{"formula": "vacancy-ordered double perovskite Cs2PtI6", "xc": "rev-vdW-DF2", "calculated Eg [eV]": 0.29, "measured": "optical gap 1.3 eV (powder, UV-vis-NIR with integrating sphere)"}
{"formula": "Ac2CoMnO6", "sg": "P-1", "xc": "r2SCAN+U", "total magnetic moment per atom [μB/atom]": 0.60}
{"formula": "CuCdI3", "sg": "P-3m1", "xc": "r2SCAN+rVV10", "formation energy [eV atom⁻¹]": -0.46}
{"formula": "V3Al", "sg": "Pm-3m", "xc": "DFT (r2SCAN)", "formation energy [eV atom⁻¹]": -0.12}
{"formula": "SrCaCuH6", "sg": "F-43m", "xc": "DFT (r2SCAN)", "total magnetic moment per atom [μB/atom]": 0.00}
{"formula": "NaBr3", "sg": "C2/m", "xc": "DFT (r2SCAN)", "density [g/cm3]": 3.29, "formation energy with respect to competing phases [meV atom⁻¹]": 23, "cohesive energy [eV atom⁻¹]": 2.15}
{"formula": "Tl2Hg3S4", "sg": "P3m1", "xc": "DFT (PBEsol)", "density [g/cm3]": 7.96}
{"formula": "C2NS2Cl3", "sg": "P-1", "xc": "r2SCAN+D4", "formation energy [eV atom⁻¹]": 0.00}
{"formula": "CuCo(CO3)2", "sg": "P21/c", "xc": "DFT (r2SCAN)", "volume per atom [Å3/atom]": 9.3}
{"formula": "PdSe6I2", "sg": "P-1", "xc": "rev-vdW-DF2", "volume per atom [Å3/atom]": 28.1}
{"formula": "Li2MnF4", "sg": "R3m", "xc": "DFT (PBE)", "largest site-resolved magnetic moment [μ_B]": 4.12, "magnetization [T]": 0.00, "energy of the lowest non-ferromagnetic order relative to the ferromagnetic state [meV per magnetic atom]": -26}
{"formula": "Ca6N3IBr2", "sg": "P-3m1", "xc": "r2SCANh", "total magnetic moment per atom [μB/atom]": 0.00}
{"formula": "BeSi2B2", "sg": "P-4m2", "xc": "DFT (r2SCAN)", "density [g/cm3]": 2.69, "formation energy with respect to competing phases [meV atom⁻¹]": 100, "cohesive energy [eV atom⁻¹]": 5.07, "total density of states (TDOS) at EF [per eV per atom]": 0.03}
{"formula": "CoO2", "sg": "P-31m", "xc": "r2SCAN+rVV10", "largest site-resolved magnetic moment [μ_B]": 0.45, "magnetization [T]": 0.47, "modulus of the electron spin polarization P(EF) [%]": 100, "energy of the lowest non-ferromagnetic order relative to the ferromagnetic state [meV per magnetic atom]": 54}
{"formula": "EuNiP", "sg": "P63/mmc", "xc": "DFT (r2SCAN)", "modulus of elasticity in shear [GPa]": 51, "Young's modulus E [GPa]": 130}
{"formula": "ThUN2", "sg": "I41/amd", "xc": "DFT (r2SCAN)", "volume per atom [Å3/atom]": 16.2}
{"formula": "In(OH)3", "sg": "P1", "xc": "r2SCAN+rVV10", "formation energy [eV atom⁻¹]": -1.36, "measured": "In(OH)3 (Im-3): formation enthalpy -895 kJ/mol, or -1.33 eV/atom (298 K)"}
{"formula": "Cs2CuS2", "sg": "I4/mmm", "xc": "DFT (r2SCAN)", "formation energy [eV atom⁻¹]": -0.85}
{"formula": "SrLu2PtO6", "sg": "P21", "xc": "DFT (PBE)", "calculated minimum direct energy gap [eV]": 2.09}
{"formula": "D03 Fe3Si", "xc": "DFT (r2SCAN)", "density [g/cm3]": 7.31, "cohesive energy [eV atom⁻¹]": 4.87, "total density of states (TDOS) at EF [per eV per atom]": 0.69, "measured": "density 7.23 g/cm³ (cubic)"}
{"formula": "CaSO4·2H2O", "sg": "C2/c", "xc": "DFT (r2SCAN)", "total magnetic moment per atom [μB/atom]": 0.00}
{"formula": "orthorhombic antiperovskite Ca3PN", "xc": "DFT (r2SCAN)", "density [g/cm3]": 2.63, "formation energy with respect to competing phases [meV atom⁻¹]": -104, "cohesive energy [eV atom⁻¹]": 4.13}
{"formula": "strontianite (SrCO3)", "xc": "hybrid DFT (HSE06)", "formation energy [eV atom⁻¹]": -2.37, "measured": "formation enthalpy -291.9 kcal/mol (strontianite, 298 K)"}
{"formula": "CsSnAs", "sg": "Pnma", "xc": "r2SCAN+rVV10", "volume per atom [Å3/atom]": 35.8}
{"formula": "CoMo3N4", "sg": "P-3m1", "xc": "DFT (PBE)", "density [g/cm3]": 8.55, "formation energy with respect to competing phases [meV atom⁻¹]": 71, "cohesive energy [eV atom⁻¹]": 5.90, "total density of states (TDOS) at EF [per eV per atom]": 0.53}
{"formula": "Na5Mn3O8", "sg": "P1", "xc": "r2SCAN+U", "largest site-resolved magnetic moment [μ_B]": 3.35, "magnetization [T]": 0.00, "energy of the lowest non-ferromagnetic order relative to the ferromagnetic state [meV per magnetic atom]": -4}
{"formula": "CsBaNb2S6", "sg": "P-3m1", "xc": "DFT (r2SCAN)", "calculated Eg [eV]": 0.14}
{"formula": "tetragonal TlInSe2", "xc": "r2SCAN, of the electrons alone, at long wavelengths", "index of refraction (n)": 2.905, "birefringence magnitude": 0.151, "measured": "refractive index 3.26 (at 1150 nm, along c, Sellmeier fit to earlier ellipsometry data)"}
{"formula": "high-temperature cubic KClO4", "xc": "DFT (r2SCAN)", "volume per atom [Å3/atom]": 17.3, "measured": "volume 17.37 Å³/atom (diffraction)"}
{"formula": "Zr2V3Al", "sg": "P63/mmc", "case": "double counting: fixed, kelvin: 600", "xc": "PBEsol+DMFT at 600 K with a fixed double counting, paramagnetic", "band gap of the paramagnetic state from DMFT [eV]": 0.0, "DMFT mass enhancement": 1.3, "DMFT Sommerfeld coefficient per mole of formula units [mJ/(mol K²)]": 33.9, "largest long-lived local moment along one axis in paramagnetic DMFT [μ_B]": 0.5, "largest instantaneous local magnetic moment along one axis from DMFT [μ_B]": 2.00}
{"formula": "InSe", "sg": "C2/m", "xc": "vdW-DF3-opt2", "formation energy [eV atom⁻¹]": -0.46, "measured": "InSe (phase not stated): formation enthalpy -28.2 kcal/mol (298 K, combustion calorimetry)"}
{"formula": "Hf2NiPt", "sg": "Pmc21", "xc": "DFT (r2SCAN)", "density [g/cm3]": 14.53, "formation energy with respect to competing phases [meV atom⁻¹]": 31, "cohesive energy [eV atom⁻¹]": 6.59, "total density of states (TDOS) at EF [per eV per atom]": 0.67}